Computed values

| Formula | Symmetry | System | Method | Remark | Highest phonon wavenumber at q = 0 (without LO–TO splitting) [cm⁻¹] | measured |
|---|---|---|---|---|---|---|
| hexagonal BaRh₃Cu₂ | No. 191 | - | HSE06 | without LO-TO splitting | 250 | - |
| RhNi7 | Fm-3m | - | PET-OMat-S (machine-learned potential) | without LO-TO splitting | 299 | - |
| YAuPd4 | F-43m | - | PET-OMat-S (machine-learned potential) | without LO-TO splitting | 289 | - |
| Cr2Ir2Co2GaSi | P-4m2 | - | r2SCAN | without LO-TO splitting | 347 | - |
| tetragonal Ir₂NbGe₂ | No. 139 | - | PET-OMat-S (machine-learned potential) | without LO-TO splitting | 346 | - |
| MnRhGa | Pnma | - | PBEsol | not the ground state; without LO-TO splitting | 285 | - |
| cubic Co₄CuIn | No. 216 | - | MACE-MPA-0 (machine-learned potential) | without LO-TO splitting | 299 | - |
| rhombohedral Sr₂CuO₂I | No. 166 | - | r2SCAN | without LO-TO splitting | 651 | - |
| tetragonal MnFe₂Ni | No. 123 | - | MEAM (force field) | without LO-TO splitting | 244 | - |
| orthorhombic Cs₂AuAs | No. 63 | - | SG4 | without LO-TO splitting | 207 | - |
| Ti6CuP2 | P-62m | - | HSE06 | without LO-TO splitting | 383 | - |
| MnCo6Ga6 | Immm | - | PET-OMat-S (machine-learned potential) | without LO-TO splitting | 314 | - |
| tetragonal Ca₂NiGa₃Al₄ | No. 115 | - | PET-OMat-S (machine-learned potential) | without LO-TO splitting | 332 | - |
| RuGe2 | P4/mmm | - | MACE-MPA-0 (machine-learned potential) | without LO-TO splitting | 277 | - |
| Al3SbO7 | R3m | - | MACE-MPA-0 (machine-learned potential) | without LO-TO splitting | 929 | - |
| Hf3TiC2Te2 | P-3m1 | - | SevenNet-l3i5 (machine-learned potential) | without LO-TO splitting | 581 | - |
| orthorhombic IrAsS | No. 31 | - | PBEsol | without LO-TO splitting | 407 | - |
| tetragonal SrTe₃ | No. 113 | - | PBEsol | without LO-TO splitting | 157 | - |
| rhombohedral Mg₂LaTaO₆ | No. 146 | - | PBEsol | without LO-TO splitting | 718 | - |
| cubic LiNi₂ | No. 227 | - | PBEsol | without LO-TO splitting | 407 | - |
| tetragonal RuPtAl₂ | No. 123 | - | PET-OMat-S (machine-learned potential) | without LO-TO splitting | 321 | - |
| Na4HgP2 | R-3m | +1.5% uniaxial strain along [0001] | PBEsol | without LO-TO splitting | 329 | unstrained Na4HgP2 (R-3m): highest zone-centre phonon = 350 cm⁻¹ (powder, far-infrared absorption) |
| SrMn3O4 | Cmmm | - | PBEsol | without LO-TO splitting | 558 | - |
| rhombohedral BaZnC₂O₆ | No. 166 | - | MACE-MPA-0 (machine-learned potential) | without LO-TO splitting | 1363 | - |